DFT results

formula & symmetry & system & theory & remark & result & experiment \\
\hline
Ti2CGe MAX phase & P63/mmc & +0.75% uniaxial strain along [0001] & GGA-PBEsol & - & e-ph resistivity at 300 K (I ∥ ab) 14.88 μΩ·cm; 300 K lattice-scattering resistivity along c 18.60 μΩ·cm; dimensionless electron–phonon coupling λ$_{el}$-ph 0.305; electron mean free path λ (300 K) 8.853 nm & unstrained Ti2CGe (211 MAX phase, P63/mmc): resistivity 30 μΩ cm (300 K) \\
beryllium sulphate & I$\bar{4}$, tetragonal & -1% biaxial strain in the (001) plane & HSE06@PBE & - & calculated direct band gap 9.282 eV & - \\
zinc blende ZnSe & F$\bar{4}$3m, cubic & - & r²SCAN & - & volume 22.7 Å3/atom & volume 22.76 Å³/atom (diffraction) \\
fluorite-type Ga$_2$Pt & - & - & LDA & - & volume 16.8 Å3/atom & volume 17.21 Å³/atom (diffraction) \\
Ga$_3$Pt$_2$ & P$\bar{3}$m1, trigonal & +1.5% biaxial strain in the (0001) plane & GGA-PBEsol & - & density of states within about 0.2 eV of the Fermi energy 0.226 states/eV per atom; direction-averaged Drude plasma frequency 5.219 eV; bare in-plane plasma frequency ω$_p$,ab 5.588 eV; bare c-axis plasma frequency ω$_p$,c 4.388 eV; direction-averaged resistivity scaling figure of merit (ρ$_{0λ}$) 16.44 10⁻¹⁶ Ω m²; resistivity–mean free path product in the basal plane 14.94 10⁻¹⁶ Ω m² & - \\
MoMgN$_2$ & P6$_3$/mmc, hexagonal & at 8 GPa & GGA-PBEsol & - & relative volume variation -2.824 % & - \\
Ca3NSb & Pm-3m & +1.2% uniaxial strain along [001] & MACE-MPA-0 (machine-learned potential) & - & volume 23.2 Å3/atom & unstrained Ca3NSb (Pm-3m): volume 22.87 Å³/atom (diffraction) \\
antifluorite sodium telluride & - & at 6 GPa & GGA-PBEsol & - & electron effective mass m* 0.21 m₀ & - \\
fluorite-type Ga$_2$Au & - & - & MACE-MPA-0 (machine-learned potential) & - & volume 19.9 Å3/atom & volume 18.57 Å³/atom (diffraction) \\
Mg$_2$SrSb$_2$ & P$\bar{3}$m1, trigonal & - & r²SCAN & doubtful: it includes the strain energy of another functional's geometry & formation enthalpy -0.93 eV atom⁻¹ & - \\
cubic boron antimonide & - & - & AM05 & without LO-TO splitting & maximum zone-center phonon frequency (no LO-TO splitting) 600 cm-1 & - \\
MoW$_2$ & I4/mmm, tetragonal & - & GGA-PBEsol & - & lowest q = 0 optical phonon frequency ν$_{opt}$ (minus sign if imaginary) 149.2 cm-1; e-ph resistivity at 300 K (I ∥ ab) 5.499 μΩ·cm; 300 K lattice-scattering resistivity along c 5.593 μΩ·cm; dimensionless electron–phonon coupling λ$_{el}$-ph 0.328; electron mean free path λ (300 K) 14.98 nm & - \\
monteponite (cadmium(II) oxide) & - & +1.5% biaxial strain in the (111) plane & GGA-PBEsol & - & cell length a 4.712 Å; density ρ 8.158 g/cm³; mean nearest-neighbour (NN) spacing 2.356 Å; minimum distance from Cd to its nearest neighbors 2.356 Å; maximum first-shell Cd–neighbour separation r$_{max}$ 2.356 Å; relative change in the (111) interplanar spacing -1.641 % & unstrained CdO (Fm-3m): a = 4.689 Å (298 K), density 8.15 g/cm³ (293 K, crystalline) \\
stishovite (SiO2) & P42/mnm & - & RPBE & - & m$_h$* (harmonic average over directions) 1.293 m₀ & - \\
hexagonal close-packed lutetium & - & at 4 GPa & PET-MAD-S 1.6 (machine-learned potential) & without LO-TO splitting & maximum zone-center phonon frequency (no LO-TO splitting) 122 cm-1 & - \\
C11b Ni$_2$Ta & - & - & WC & - & density of states within about 0.2 eV of the Fermi energy 0.438 states/eV per atom; average electron speed at the Fermi level 4.203 10⁵ m/s & - \\
GeSi$_3$ & P$\bar{4}$m2, tetragonal & - & GGA-PBE & - & volume 21.3 Å3/atom & - \\
AlTaN$_2$ & P3m1, trigonal & - & GGA-PBEsol & - & bulk modulus K 214 GPa & - \\
AlInP$_2$ & P3m1, trigonal & -1.5% biaxial strain in the (0001) plane & PBEsol on HSE06 bands + SOC & - & electron mobility averaged over all directions at 300 K 180.1 cm² V⁻¹ s⁻¹; 300 K electron mobility averaged within the strain plane 170.8 cm² V⁻¹ s⁻¹; out-of-plane component of the electron mobility μ$_n$ under in-plane strain (300 K) 198.6 cm² V⁻¹ s⁻¹; directionally averaged hole mobility at 300 K 163.3 cm² V⁻¹ s⁻¹; average hole drift mobility in the plane of strain at 300 K 206.2 cm² V⁻¹ s⁻¹; μ$_p$ normal to the strained plane at 300 K 77.43 cm² V⁻¹ s⁻¹ & Al0.5In0.5P (alloy, F-43m): electron mobility 400 cm²/(V s) (1e+17 carriers per cm³, 300 K, n-type, Se-doped) \\
ZnBeS$_2$ & P$\bar{4}$m2, tetragonal & +1% uniaxial strain along [100], other dimensions held & GGA-PBE & - & m$_h$* (harmonic average over directions) 0.451 m₀; energy difference ΔE with respect to the unstrained lattice 0.727 meV atom⁻¹; applied uniaxial stress (σ > 0 for tension) 1.454 GPa & - \\
Hf$_2$Nb$_2$C$_3$ & I4/mmm, tetragonal & - & SevenNet-0 (machine-learned potential) & - & bulk modulus K 228 GPa & - \\
TiTaC & P3m1, trigonal & - & BLYP+SOC & - & volume 14.0 Å3/atom & - \\
Au & Fm-3m & - & LDA & - & density of states within about 0.4 eV of the Fermi energy 0.301 states/eV per atom; VRH shear modulus G 25.53 GPa; modulus of elasticity (Hill average) 73.37 GPa; elastic stiffness constant C$_{11}$ 212.9 GPa; elastic stiffness constant C$_{12}$ 184.1 GPa; elastic stiffness constant C$_{44}$ 37.44 GPa & shear modulus 27 GPa (approximate value), Young's modulus 79 GPa (fcc, 293 K, annealed), C11 192.5 GPa (single crystal, 300 K), C12 163.8 GPa (fcc, single crystal, 298 K), C44 43.6 GPa (single crystal, 298 K) \\
Sn$_3$Au & Pm$\bar{3}$m, cubic & - & r²SCAN & doubtful & density of states within about 0.2 eV of the Fermi energy 0.279 states/eV per atom; average electron speed at the Fermi level 11.73 10⁵ m/s & - \\
LiNbO2 & P63/mmc & -1.5% biaxial strain in the (0001) plane & GW (G0W0@PBE) & - & calculated electronic band gap 2.50 eV & - \\
tiemannite (mercuric selenide) & - & at 2 GPa & PBE0 & doubtful: the k-mesh, or the interpolation on it, may be too coarse & calculated electronic band gap 0.54 eV & HgSe (F-43m) at ambient pressure: band gap 0.0 eV (zero-gap material) \\
hcp titanium & - & at 10 GPa & GGA-PBE & - & volume 16.1 Å3/atom & Ti (P63/mmc) at ambient pressure: volume 17.64 Å³/atom (diffraction) \\
D022 titanium trialuminide & I4/mmm, tetragonal & at 6 GPa & PET-OMAD-S (machine-learned potential) & - & elastic stiffness constant C$_{44}$ 106.8 GPa; Hill-averaged Poisson ratio 0.192; longitudinal sound speed in the polycrystalline material 8.326 km s⁻¹; S-wave velocity of the polycrystalline material 5.141 km s⁻¹; Debye temperature derived from elastic moduli 687.7 K & TiAl3 (I4/mmm) at ambient pressure: Poisson's ratio 0.18; TiAl3 (tetragonal, I4/mmm) at ambient pressure: C44 92 GPa (single crystal); TiAl3 (I4/mmm) at ambient pressure: Debye temperature 681 K (single crystal, 295 K, from elastic constants, ultrasonic velocities) \\
GaAlP2 & P3m1 & -2% biaxial strain in the (0001) plane & GGA-PBEsol & - & elastic stiffness constant C$_{33}$ 196.2 GPa; elastic stiffness constant C$_{44}$ 37.32 GPa; energy difference ΔE with respect to the unstrained lattice 10.25 meV atom⁻¹; average in-plane stress (tensile positive) -4.131 GPa; Hill-averaged Poisson ratio 0.286; longitudinal sound speed in the polycrystalline material 6.936 km s⁻¹ & - \\
ZnSr$_2$N$_2$ & I4/mmm, tetragonal & - & GLLB-SC & - & calculated direct band gap 2.348 eV & - \\
TiHf$_2$CN$_2$ & P3m1, trigonal & - & r²SCAN & - & formation enthalpy -1.66 eV atom⁻¹ & - \\
CuAu-ordered AlGaN$_2$ & - & +1% biaxial strain in the (001) plane & HSE06@PBE & - & calculated direct band gap 4.111 eV & - \\